Calculated properties

PBEsol run on Cs2HfTiBr6 (P-3m1) finished: calculated density = 5.258 g/cm3, nearest-neighbor distance averaged over all atoms = 2.887 angstrom, lattice constant a = 7.828 angstrom, unit-cell parameter c = 5.783 angstrom, mean separation ⟨d⟩ between titanium and its 8 closest neighbors = 2.744 angstrom, mean separation ⟨d⟩ between hafnium and its 8 closest neighbors = 2.744 angstrom
PBE run on Li4MnVCo2P4 (I-42m) finished: calculated density = 3.724 g/cm3, nearest-neighbor distance averaged over all atoms = 2.383 angstrom, lattice constant a = 5.258 angstrom, unit-cell parameter c = 12.11 angstrom, mean separation ⟨d⟩ between manganese and its 4 closest neighbors = 2.260 angstrom, mean separation ⟨d⟩ between vanadium and its 4 closest neighbors = 2.318 angstrom
PBEsol run on ZnCd3S4 (P-43m) finished: calculated density = 4.760 g/cm3, nearest-neighbor distance averaged over all atoms = 2.405 angstrom, lattice constant a = 5.700 angstrom, mean separation ⟨d⟩ between cadmium and its 4 closest neighbors = 2.514 angstrom, mean separation ⟨d⟩ between zinc and its 4 closest neighbors = 2.340 angstrom
r²SCAN run on Cd2Mg3ZnO6 (P1) finished: calculated density = 4.796 g/cm3, nearest-neighbor distance averaged over all atoms = 1.997 angstrom, lattice constant a = 5.826 angstrom, length of lattice vector b = 5.830 angstrom, unit-cell parameter c = 6.354 angstrom, mean separation ⟨d⟩ between zinc and its 4 closest neighbors = 2.019 angstrom
PBEsol run on Cd2HgSe2S (P3m1) finished: calculated density = 6.266 g/cm3, nearest-neighbor distance averaged over all atoms = 2.584 angstrom, lattice constant a = 4.251 angstrom, unit-cell parameter c = 20.85 angstrom, mean separation ⟨d⟩ between sulfur and its 4 closest neighbors = 2.553 angstrom, mean separation ⟨d⟩ between selenium and its 4 closest neighbors = 2.631 angstrom
PBEsol run on Co2Ni2As3P (Pmm2) finished: calculated density = 7.726 g/cm3, nearest-neighbor distance averaged over all atoms = 2.332 angstrom, lattice constant a = 3.525 angstrom, length of lattice vector b = 4.929 angstrom, unit-cell parameter c = 6.074 angstrom, mean separation ⟨d⟩ between arsenic and its 6 closest neighbors = 2.392 angstrom
PBEsol run on MnReSb8 (P1) finished: calculated density = 7.884 g/cm3, nearest-neighbor distance averaged over all atoms = 2.600 angstrom, lattice constant a = 6.315 angstrom, length of lattice vector b = 7.031 angstrom, unit-cell parameter c = 7.061 angstrom, mean separation ⟨d⟩ between rhenium and its 6 closest neighbors = 2.655 angstrom
PBE run on La3SeS2 (Immm) finished: calculated density = 5.871 g/cm3, nearest-neighbor distance averaged over all atoms = 2.941 angstrom, lattice constant a = 4.202 angstrom, length of lattice vector b = 5.960 angstrom, unit-cell parameter c = 12.64 angstrom, mean separation ⟨d⟩ between sulfur and its 6 closest neighbors = 2.955 angstrom
PBE run on Hf3NbTi4Si8 (Pmm2) finished: calculated density = 6.816 g/cm3, nearest-neighbor distance averaged over all atoms = 2.640 angstrom, lattice constant a = 3.726 angstrom, length of lattice vector b = 7.615 angstrom, unit-cell parameter c = 8.970 angstrom, mean separation ⟨d⟩ between hafnium and its 12 closest neighbors = 2.881 angstrom
PBEsol run on Pt2Li3AgH4 (C2) finished: calculated density = 8.562 g/cm3, nearest-neighbor distance averaged over all atoms = 1.830 angstrom, lattice constant a = 4.385 angstrom, length of lattice vector b = 10.57 angstrom, unit-cell parameter c = 4.385 angstrom, angle β between the conventional lattice vectors a and c = 94.02 °
PBEsol run on YGaO3 (I4/mcm) finished: calculated density = 6.321 g/cm3, nearest-neighbor distance averaged over all atoms = 2.014 angstrom, lattice constant a = 5.338 angstrom, unit-cell parameter c = 7.620 angstrom, mean separation ⟨d⟩ between yttrium and its 8 closest neighbors = 2.497 angstrom
PBE run on GaAl5P6 (C2/m) finished: calculated density = 3.286 g/cm3, nearest-neighbor distance averaged over all atoms = 2.527 angstrom, lattice constant a = 13.17 angstrom, length of lattice vector b = 3.604 angstrom, unit-cell parameter c = 8.585 angstrom, angle β between the conventional lattice vectors a and c = 104.5 °
PBE run on Mo4W2CoIr (Pm) finished: calculated density = 13.69 g/cm3, nearest-neighbor distance averaged over all atoms = 2.525 angstrom, lattice constant a = 4.967 angstrom, length of lattice vector b = 4.929 angstrom, unit-cell parameter c = 4.967 angstrom, angle β between the conventional lattice vectors a and c = 90.02 °
PBEsol run on Fe3Cu (Pm-3m) finished: calculated density = 8.829 g/cm3, nearest-neighbor distance averaged over all atoms = 2.486 angstrom, lattice constant a = 3.516 angstrom, mean separation ⟨d⟩ between iron and its 12 closest neighbors = 2.486 angstrom, mean separation ⟨d⟩ between copper and its 12 closest neighbors = 2.486 angstrom
PBEsol run on Ti6NbMoCo16 (I-42m) finished: calculated density = 8.293 g/cm3, nearest-neighbor distance averaged over all atoms = 2.443 angstrom, lattice constant a = 6.574 angstrom, unit-cell parameter c = 13.15 angstrom, mean separation ⟨d⟩ between niobium and its 16 closest neighbors = 2.768 angstrom, mean separation ⟨d⟩ between molybdenum and its 16 closest neighbors = 2.742 angstrom
PBEsol run on Li3Ag (Fm-3m) finished: calculated density = 3.259 g/cm3, nearest-neighbor distance averaged over all atoms = 2.772 angstrom, lattice constant a = 6.401 angstrom, mean separation ⟨d⟩ between lithium and its 8 closest neighbors = 2.772 angstrom, mean separation ⟨d⟩ between silver and its 8 closest neighbors = 2.772 angstrom [experimental value: a = 6.515 Å (X-ray powder diffraction)]
PBE run on Gd3Sc4InO12 (P3m1) finished: calculated density = 6.301 g/cm3, nearest-neighbor distance averaged over all atoms = 2.209 angstrom, lattice constant a = 3.546 angstrom, unit-cell parameter c = 23.19 angstrom, mean separation ⟨d⟩ between gadolinium and its 7 closest neighbors = 2.382 angstrom, mean separation ⟨d⟩ between indium and its 7 closest neighbors = 2.334 angstrom
PBEsol run on CsAgO (I4/mmm) finished: calculated density = 5.410 g/cm3, nearest-neighbor distance averaged over all atoms = 2.338 angstrom, lattice constant a = 10.14 angstrom, unit-cell parameter c = 6.134 angstrom, mean separation ⟨d⟩ between silver and its 2 closest neighbors = 2.035 angstrom [experimental value: a = 10.243, c = 6.168 Å (diffraction); CsAgO (KAgO type, I-4): density = 5.26 g/cm³ (X-ray density)]
PBE run on B2PN (P4/mmm) finished: calculated density = 3.379 g/cm3, nearest-neighbor distance averaged over all atoms = 2.000 angstrom, mean separation ⟨d⟩ between phosphorus and its 6 closest neighbors = 2.015 angstrom, mean separation ⟨d⟩ between nitrogen and its 6 closest neighbors = 2.015 angstrom
r²SCAN run on Ta2NbVO10 (Pm) finished: calculated density = 4.822 g/cm3, nearest-neighbor distance averaged over all atoms = 1.816 angstrom, lattice constant a = 5.438 angstrom, length of lattice vector b = 3.492 angstrom, unit-cell parameter c = 12.07 angstrom, angle β between the conventional lattice vectors a and c = 91.19 °
PBEsol run on CuAlSnO4 (Imma) finished: calculated density = 5.838 g/cm3, nearest-neighbor distance averaged over all atoms = 1.965 angstrom, lattice constant a = 5.800 angstrom, length of lattice vector b = 5.970 angstrom, unit-cell parameter c = 8.977 angstrom, mean separation ⟨d⟩ between aluminum and its 6 closest neighbors = 1.952 angstrom
PBE run on Al3GaO6 (R-3) finished: calculated density = 4.267 g/cm3, nearest-neighbor distance averaged over all atoms = 1.879 angstrom, lattice constant a = 4.929 angstrom, unit-cell parameter c = 13.69 angstrom, mean separation ⟨d⟩ between aluminum and its 6 closest neighbors = 1.942 angstrom, mean separation ⟨d⟩ between gallium and its 6 closest neighbors = 2.017 angstrom
PBEsol run on ZrFe6SiGe5 (P-6m2) finished: calculated density = 8.081 g/cm3, nearest-neighbor distance averaged over all atoms = 2.457 angstrom, lattice constant a = 4.952 angstrom, unit-cell parameter c = 7.912 angstrom, mean separation ⟨d⟩ between germanium and its 6 closest neighbors = 2.501 angstrom, mean separation ⟨d⟩ between silicon and its 6 closest neighbors = 2.409 angstrom
PBEsol run on Mg2YLu3 (C2) finished: calculated density = 6.857 g/cm3, nearest-neighbor distance averaged over all atoms = 3.306 angstrom, lattice constant a = 10.10 angstrom, length of lattice vector b = 5.775 angstrom, unit-cell parameter c = 6.457 angstrom, angle β between the conventional lattice vectors a and c = 121.6 °
PBE run on gallium orthotantalate (Cmc2_1) finished: calculated density = 6.714 g/cm3, nearest-neighbor distance averaged over all atoms = 1.906 angstrom, lattice constant a = 3.728 angstrom, length of lattice vector b = 16.15 angstrom, unit-cell parameter c = 5.172 angstrom, mean separation ⟨d⟩ between gallium and its 7 closest neighbors = 2.319 angstrom
PBE run on Al6AsNSb4 (P3m1) finished: calculated density = 3.975 g/cm3, nearest-neighbor distance averaged over all atoms = 2.452 angstrom, lattice constant a = 4.165 angstrom, unit-cell parameter c = 20.52 angstrom, mean separation ⟨d⟩ between arsenic and its 4 closest neighbors = 2.517 angstrom, mean separation ⟨d⟩ between nitrogen and its 4 closest neighbors = 2.295 angstrom
PBE run on Ge2Sc3SbSe4Te4 (C222) finished: calculated density = 5.250 g/cm3, nearest-neighbor distance averaged over all atoms = 2.819 angstrom, lattice constant a = 8.123 angstrom, length of lattice vector b = 11.77 angstrom, unit-cell parameter c = 8.127 angstrom, mean separation ⟨d⟩ between scandium and its 6 closest neighbors = 2.831 angstrom
r²SCAN run on Au2As2P (C2/m) finished: calculated density = 8.809 g/cm3, nearest-neighbor distance averaged over all atoms = 2.360 angstrom, lattice constant a = 6.110 angstrom, length of lattice vector b = 15.21 angstrom, unit-cell parameter c = 4.916 angstrom, angle β between the conventional lattice vectors a and c = 108.5 °
PBEsol run on InGaTeSe (Ima2) finished: calculated density = 6.101 g/cm3, nearest-neighbor distance averaged over all atoms = 2.689 angstrom, lattice constant a = 6.450 angstrom, length of lattice vector b = 8.138 angstrom, unit-cell parameter c = 8.112 angstrom, mean separation ⟨d⟩ between selenium and its 2 closest neighbors = 2.441 angstrom
PBEsol run on Pb6SeSTe4 (Cmmm) finished: calculated density = 8.221 g/cm3, nearest-neighbor distance averaged over all atoms = 3.068 angstrom, lattice constant a = 6.323 angstrom, length of lattice vector b = 18.84 angstrom, unit-cell parameter c = 6.324 angstrom, mean separation ⟨d⟩ between selenium and its 6 closest neighbors = 3.117 angstrom
PBE run on SnGeTeSe (P1) finished: calculated density = 5.648 g/cm3, nearest-neighbor distance averaged over all atoms = 2.754 angstrom, lattice constant a = 6.174 angstrom, length of lattice vector b = 6.184 angstrom, unit-cell parameter c = 7.418 angstrom, mean separation ⟨d⟩ between tellurium and its 6 closest neighbors = 3.121 angstrom
PBE run on CdSc2Se4 (P-42m) finished: calculated density = 4.025 g/cm3, nearest-neighbor distance averaged over all atoms = 2.603 angstrom, lattice constant a = 5.971 angstrom, unit-cell parameter c = 5.996 angstrom, mean separation ⟨d⟩ between scandium and its 4 closest neighbors = 2.589 angstrom